First-principles data

[PET-OMAD-S+D3(BJ) (machine-learned potential)] Ga5As4Sb [Cm] (remark: without LO-TO splitting): top optical phonon = 267 cm-1
[GGA-PBEsol] Mn2FeSn [Ama2]: net moment = 1.32 μB/atom; vs experiment: Mn2FeSn (alloy, P63/mmc): saturation moment per atom = 1.045 μB (5 K, neutron powder diffraction)
[r²SCAN] Cd3SSe2 [Cm]: lattice constant a = 15.79 Å, lattice constant b = 4.281 Å, lattice constant c = 10.18 Å, β of the conventional cell = 105.3 °
[BLYP] AuAgIn(11-20) surface [R3m], film thickness 6.2 Å: work function = 4.07 eV